{"compound": "tetragonal Pt₂CuIn", "space_group": "I4/mmm, #139", "method": "DFT-PBEsol", "formation energy [eV atom⁻¹]": -0.37}
{"compound": "cubic perovskite MgTiO₃", "method": "DFT-PBEsol", "mean atomic volume [Å³ per atom]": 11.0, "lab value": "MgTiO3 (R-3): volume = 10.26 Å³/atom (diffraction)"}
{"compound": "tetragonal Cd₂GeSiAs₄", "space_group": "I4̄, #82", "system": "P = 3 GPa", "method": "DFT (LDA)", "mean atomic volume [Å³ per atom]": 22.8}
{"compound": "smithsonite (ZnCO3)", "space_group": "R-3c", "system": "-1% biaxial strain in the (11-20) plane", "method": "DFT-PBEsol", "mean atomic volume [Å³ per atom]": 9.2, "lab value": "unstrained ZnCO3 (R-3c): volume = 9.39 Å³/atom (diffraction)"}
{"compound": "monoclinic Ag₂InGaSe₂Te₂", "space_group": "C2, #5", "system": "under biaxial strain of +2% in the (001) plane", "method": "DD-PBE0", "theoretical minimum direct band gap [eV]": 0.783}
{"compound": "orthorhombic CdZn₃S₂Se₂", "space_group": "Amm2, #38", "method": "r2SCAN+rVV10", "mean atomic volume [Å³ per atom]": 22.2}
{"compound": "orthorhombic Hf₂PbSiO₈", "space_group": "Cmm2, #35", "method": "DFT-PBEsol", "direction-averaged hole mass m_h (harmonic mean) [m_0]": 2.084, "modulus of rigidity (Hill average) [GPa]": 98.32, "Hill-averaged Young's modulus [GPa]": 254.9, "ν_H": 0.296, "speed of sound (longitudinal, polycrystalline) [km/s]": 6.283}
{"compound": "monoclinic Mn₂SnSe₄", "space_group": "P2/m, #10", "method": "DFT-HSE06", "net magnetic moment μ [μB/atom]": 0.00}
{"compound": "MgIn2Ru3Ir3Sn3", "space_group": "Imm2", "method": "DFT-PBEsol", "mean atomic volume [Å³ per atom]": 16.1}
{"compound": "orthorhombic CaYIr₂Rh₂", "space_group": "Imm2, #44", "method": "PET-OMAD-S (machine-learned potential)", "formation energy [eV atom⁻¹]": -0.59}
{"compound": "tetragonal V₂AgPd₅", "space_group": "I4/mmm, #139", "method": "DFT-PBEsol", "remark": "not the ground state; without LO-TO splitting", "top zone-centre optical mode [cm^-1]": 249}
{"compound": "triclinic CuMg₂As₂O₈", "space_group": "P1̄, #2", "method": "DFT-HSE06", "theoretical band gap [eV]": 4.09}
{"compound": "rhombohedral SbAsN₆", "space_group": "R3, #146", "system": "+1.5% axial strain along [112̄0] at fixed cross-section", "method": "DFT-PBEsol", "remark": "doubtful", "average ε_∞": 10.89, "static refractive index n(0) averaged over directions": 3.300}
{"compound": "tetragonal TiMoWAl", "space_group": "P4mm, #99", "method": "DFT-PBEsol", "remark": "without LO-TO splitting", "top zone-centre optical mode [cm^-1]": 324}
{"compound": "AlB2-type ScZn₂", "method": "PET-MAD-S 1.6 (machine-learned potential)", "formation energy [eV atom⁻¹]": -0.43}
{"compound": "orthorhombic K₃F₂Br", "space_group": "Immm, #71", "system": "uniaxial [100] strain of +1.5%", "method": "SG4", "remark": "without LO-TO splitting", "top zone-centre optical mode [cm^-1]": 215}
{"compound": "ScAu4Zn", "space_group": "P-1", "method": "DFT-r2SCAN", "average DOS within approximately ±0.4 eV of the Fermi level [states/eV per atom]": 0.357, "highest Gamma-point phonon wavenumber of the calculated cell [cm^-1]": 242.1}
{"compound": "monoclinic La₂AgAuIn₂Ga₄", "space_group": "C2, #5", "system": "under biaxial strain of -1.6% in the (001) plane", "method": "DFT-PBEsol", "mean atomic volume [Å³ per atom]": 21.2}
{"compound": "hexagonal Ti₄InC₂P", "space_group": "P6̄m2, #187", "method": "PET-OMat-S (machine-learned potential)", "bulk modulus [GPa]": 140}
{"compound": "EuC2", "space_group": "I4/mmm", "method": "SevenNet-0 (machine-learned potential)", "remark": "without LO-TO splitting", "top zone-centre optical mode [cm^-1]": 1798, "lab value": "EuC2 (C2/c): highest zone-centre phonon = 1837 cm⁻¹ (powder, Raman)"}
{"compound": "rhombohedral Cr₂S₃", "space_group": "R3̄c, #167", "method": "DFT (LDA)", "net magnetic moment μ [μB/atom]": 1.20}
{"compound": "tetragonal TaZnAg", "space_group": "P4/nmm, #129", "method": "DFT-r2SCAN", "ρλ figure of merit for c-axis transport [10⁻¹⁶ Ω m²]": 21.99}
{"compound": "IrCu2Al", "space_group": "I4/mmm", "method": "DFT-HSE06", "lowest zone-center optical phonon frequency (negative if imaginary) [cm^-1]": 135.0}
{"compound": "MoAu6Zn", "space_group": "P4/mmm", "method": "PBEsol+SOC", "remark": "doubtful: a missing or small moment may come from starting with too little spin, or none", "net magnetic moment μ [μB/atom]": 0.00}
{"compound": "rhombohedral MgSe", "space_group": "R3m, #160", "system": "uniaxial [11̄00] strain of +3%", "method": "revTPSS", "energy difference ΔE with respect to the unstrained lattice [meV per atom]": 3.264, "uniaxial stress σ (positive in tension) [GPa]": 1.350}
{"compound": "tetragonal YZnSi", "space_group": "I4₁md, #109", "method": "rVV10", "formation energy [eV atom⁻¹]": -0.58}
{"compound": "chalcopyrite AgGaTe₂", "method": "DFT-PBEsol", "mean atomic volume [Å³ per atom]": 29.8, "lab value": "volume = 29.51 Å³/atom (diffraction)"}
{"compound": "CsCl-type RhAl", "system": "uniaxial [110] strain of -2%", "method": "DFT-PBEsol", "average DOS within approximately ±0.2 eV of the Fermi level [states/eV per atom]": 0.309, "average band velocity magnitude at E_F [10⁵ m/s]": 5.261, "energy difference ΔE with respect to the unstrained lattice [meV per atom]": 4.680, "uniaxial stress σ (positive in tension) [GPa]": -5.528}
{"compound": "SnTiS2Se2", "space_group": "P3m1", "system": "at 2 GPa", "method": "rVV10", "remark": "without LO-TO splitting", "top zone-centre optical mode [cm^-1]": 329}
{"compound": "Mg2Cd2Zn2Se5S", "space_group": "C2", "method": "DFT-PBEsol", "speed of sound (longitudinal, polycrystalline) [km/s]": 4.172, "shear sound speed (polycrystalline) [km/s]": 2.006, "Debye temperature from elastic wave velocities [K]": 230.1}
{"compound": "cubic ZnPtAs", "space_group": "F4̄3m, #216", "method": "AM05", "bulk modulus [GPa]": 135}
{"compound": "hexagonal Ti₄Al₃", "space_group": "P6/mmm, #191", "system": "+4.5% [11̄00]/[0001] shear strain", "method": "MACE-MPA-0 (machine-learned potential)", "remark": "without LO-TO splitting", "top zone-centre optical mode [cm^-1]": 413}